GGA-PBEsol run on MnFe2Al in I4/mmm, +1% biaxial strain in the (100) plane finished: lattice constant c = 5.645 Å, density = 7.230 g/cm³, mean distance to the nearest neighbour = 2.422 Å, shortest distance from Mn to its first shell of neighbours = 2.422 Å, longest distance from Mn to its first shell of neighbours = 2.449 Å, strain normal to the (100) plane = -0.507 %
GGA-PBEsol run on NaMnP in P4/nmm, -1.5% biaxial strain in the (100) plane finished: lattice constant c = 6.920 Å, density = 3.808 g/cm³, mean distance to the nearest neighbour = 2.461 Å, shortest distance from Na to its first shell of neighbours = 2.869 Å, longest distance from Na to its first shell of neighbours = 3.279 Å, strain normal to the (100) plane = 1.383 % [lab value: unstrained NaMnP (Cu2Sb type, P4/nmm): density 3.13 g/cm³ (measured density)]
GGA-PBEsol run on K2PdC2 in P-3m1, -1.5% biaxial strain in the (10-10) plane finished: lattice constant c = 5.147 Å, density = 3.000 g/cm³, mean distance to the nearest neighbour = 2.078 Å, shortest distance from C to its first shell of neighbours = 1.266 Å, longest distance from C to its first shell of neighbours = 1.266 Å, strain normal to the (10-10) plane = 1.475 % [lab value: unstrained K2PdC2 (P-3m1): c = 5.282 Å (298 K, neutron powder diffraction)]
GGA-PBE run on ordered Cd0.6Zn0.4S in R3m, -2% uniaxial strain along [11-20] finished: lattice constant c = 50.29 Å, density = 4.444 g/cm³, mean distance to the nearest neighbour = 2.446 Å, shortest distance from Zn to its first shell of neighbours = 2.345 Å, longest distance from Zn to its first shell of neighbours = 2.446 Å, mean transverse strain = 0.631 %
GGA-PBEsol run on KScO2 in R-3m, +1.5% uniaxial strain along [1-100] finished: lattice constant c = 18.16 Å, density = 3.537 g/cm³, mean distance to the nearest neighbour = 2.281 Å, shortest distance from O to its first shell of neighbours = 2.144 Å, longest distance from O to its first shell of neighbours = 2.166 Å, mean transverse strain = -0.301 % [lab value: unstrained KScO2 (α-NaFeO2 type, R-3m): a = 3.22, c = 18.3 Å (powder), density 3.46 g/cm³ (powder)]
r2SCAN+D3(BJ) run on Rb2CaH2Cl2 in P4/mmm (remark: doubtful) finished: lattice constant c = 9.513 Å
GGA-PBE run on Hg2BiBr in R-3m, at 6 GPa (remark: doubtful) finished: lattice constant c = 22.26 Å
GGA-PBEsol run on AsSbSTe2 in R3m (remark: doubtful) finished: lattice constant c = 27.91 Å
GGA-PBEsol run on ordered Ga0.2Al0.8P0.4Sb0.6 in R3m, -1.5% biaxial strain in the (10-10) plane finished: lattice constant c = 50.25 Å, density = 4.032 g/cm³, mean distance to the nearest neighbour = 2.478 Å, shortest distance from P to its first shell of neighbours = 2.355 Å, longest distance from P to its first shell of neighbours = 2.491 Å, strain normal to the (10-10) plane = 1.060 %
GGA-PBE run on ordered In0.75Ga0.25As0.5Sb0.5 in R3m, -0.5% uniaxial strain along [11-20] finished: lattice constant c = 43.79 Å, density = 5.344 g/cm³, mean distance to the nearest neighbour = 2.688 Å, shortest distance from Ga to its first shell of neighbours = 2.685 Å, longest distance from Ga to its first shell of neighbours = 2.719 Å, mean transverse strain = 0.146 %
GGA-PBEsol run on CsGeCl3 (cesium germanium chloride) in R3m (remark: doubtful) finished: lattice constant c = 9.198 Å
rev-vdW-DF2 run on ZnSnS2 in P4mm (remark: doubtful) finished: lattice constant c = 3.872 Å
GGA-PBE run on α-manganese telluride (remark: not the ground state; doubtful) finished: lattice constant c = 5.917 Å [lab value: a = 4.116, c = 6.661 Å (polycrystal, 4 K, neutron powder diffraction)]
GGA-PBEsol run on InGaNAs in R3m, +3% uniaxial strain along [11-20] finished: lattice constant c = 19.61 Å, density = 5.999 g/cm³, mean distance to the nearest neighbour = 2.223 Å, shortest distance from In to its first shell of neighbours = 2.161 Å, longest distance from In to its first shell of neighbours = 2.161 Å, mean transverse strain = -0.839 %
rev-vdW-DF2 run on NbMo3Te8 in P-6m2 (remark: doubtful) finished: lattice constant c = 27.92 Å
DFT-LDA run on In4NAs3 in R3m, -2.4% biaxial strain in the (10-10) plane finished: lattice constant c = 39.34 Å, density = 6.167 g/cm³, mean distance to the nearest neighbour = 2.407 Å, shortest distance from N to its first shell of neighbours = 2.124 Å, longest distance from N to its first shell of neighbours = 2.508 Å, strain normal to the (10-10) plane = 2.678 %
GGA-PBEsol run on rutile (titanium dioxide), -2% uniaxial strain along [100] finished: lattice constant c = 2.949 Å, density = 4.295 g/cm³, mean distance to the nearest neighbour = 1.944 Å, shortest distance from Ti to its first shell of neighbours = 1.944 Å, longest distance from Ti to its first shell of neighbours = 1.971 Å, mean transverse strain = 0.729 % [lab value: unstrained TiO2 (rutile, P42/mnm): a = 4.594, c = 2.962 Å, density 4.23 g/cm³ (natural mineral)]
GGA-PBEsol run on Sr2BiTaO6 in Amm2 (remark: doubtful) finished: lattice constant c = 6.619 Å
GGA-PBE run on MgCu2 in I4/mmm, +1.5% uniaxial strain along [100] (remark: doubtful) finished: lattice constant c = 8.949 Å, longest distance from Cu to its first shell of neighbours = 3.230 Å
GGA-PBEsol run on ordered Mg0.5Zn0.5O in R3m, -2.25% biaxial strain in the (10-10) plane finished: lattice constant c = 15.36 Å, density = 4.357 g/cm³, mean distance to the nearest neighbour = 1.955 Å, shortest distance from Mg to its first shell of neighbours = 1.952 Å, longest distance from Mg to its first shell of neighbours = 1.958 Å, strain normal to the (10-10) plane = 2.359 %
GGA-PBE run on ordered Hf0.75Zr0.25O2 in I-42m, +1.2% biaxial strain in the (100) plane finished: lattice constant c = 10.61 Å, density = 9.061 g/cm³, mean distance to the nearest neighbour = 2.062 Å, shortest distance from O to its first shell of neighbours = 2.055 Å, longest distance from O to its first shell of neighbours = 2.082 Å, strain normal to the (100) plane = -0.441 %
GGA-PBE run on K5AuCS in R3m (remark: doubtful) finished: lattice constant c = 37.85 Å
PBE+D3(BJ) run on ordered GaTe0.5Se0.5 in P-6m2, +2% uniaxial strain along [11-20] finished: lattice constant c = 16.19 Å, density = 5.219 g/cm³, mean distance to the nearest neighbour = 2.513 Å, shortest distance from Se to its first shell of neighbours = 2.522 Å, longest distance from Se to its first shell of neighbours = 2.541 Å, mean transverse strain = -0.454 %
GGA-PBEsol run on Ag2Li4BiSb in P4/nmm, -1% uniaxial strain along [100] finished: lattice constant c = 15.20 Å, density = 6.747 g/cm³, mean distance to the nearest neighbour = 2.853 Å, shortest distance from Bi to its first shell of neighbours = 2.898 Å, longest distance from Bi to its first shell of neighbours = 3.050 Å, mean transverse strain = 0.325 %
r²SCAN run on NaBiZr2O6 in R3, +1% biaxial strain in the (10-10) plane finished: lattice constant c = 14.55 Å, density = 6.122 g/cm³, mean distance to the nearest neighbour = 2.116 Å, shortest distance from Zr to its first shell of neighbours = 2.021 Å, longest distance from Zr to its first shell of neighbours = 2.237 Å, strain normal to the (10-10) plane = -0.658 %
GGA-PBEsol run on Mo3P (trimolybdenum phosphide) in I-42m, -1.6% uniaxial strain along [100] finished: lattice constant c = 4.821 Å, density = 9.341 g/cm³, mean distance to the nearest neighbour = 2.444 Å, shortest distance from Mo to its first shell of neighbours = 2.413 Å, longest distance from Mo to its first shell of neighbours = 3.192 Å, mean transverse strain = 0.564 % [lab value: unstrained Mo3P (tetragonal, I-42m): density 9.14 g/cm³; unstrained Mo3P (α-V3S type, I-42m): a = 9.794, c = 4.827 Å]
GGA-PBE run on MgAl2SiO6 in P-6m2 (remark: doubtful) finished: lattice constant c = 11.67 Å
GGA-PBEsol run on ordered GaAs0.8Sb0.2 in R3m, +2.4% uniaxial strain along [0001] finished: lattice constant c = 51.07 Å, density = 5.282 g/cm³, mean distance to the nearest neighbour = 2.490 Å, shortest distance from Sb to its first shell of neighbours = 2.570 Å, longest distance from Sb to its first shell of neighbours = 2.683 Å, mean transverse strain = -0.433 %
r²SCAN run on ZrS (zirconium monosulfide) in P4/nmm, -1% biaxial strain in the (100) plane finished: lattice constant c = 5.500 Å, density = 5.743 g/cm³, mean distance to the nearest neighbour = 2.616 Å, shortest distance from Zr to its first shell of neighbours = 2.616 Å, longest distance from Zr to its first shell of neighbours = 2.836 Å, strain normal to the (100) plane = 1.009 % [lab value: unstrained ZrS (tetragonal, P4/nmm): a = 3.55, c = 6.31 Å]
GGA-PBE run on CdZnSi in P-6m2 (remark: doubtful) finished: lattice constant c = 11.42 Å
r²SCAN run on Mg5ZnO6 in P31m, +1% biaxial strain in the (10-10) plane finished: lattice constant c = 5.133 Å, density = 3.292 g/cm³, mean distance to the nearest neighbour = 1.971 Å, shortest distance from Mg to its first shell of neighbours = 1.966 Å, longest distance from Mg to its first shell of neighbours = 1.989 Å, strain normal to the (10-10) plane = -0.971 %
GGA-PBE run on trirutile lithium hexafluorotitanate, -1.5% uniaxial strain along [100] finished: lattice constant c = 9.078 Å, density = 2.912 g/cm³, mean distance to the nearest neighbour = 1.924 Å, shortest distance from Li to its first shell of neighbours = 2.043 Å, longest distance from Li to its first shell of neighbours = 2.120 Å, mean transverse strain = 0.441 % [lab value: unstrained Li2TiF6 (P42/mnm): a = 4.63, c = 8.935 Å (diffraction)]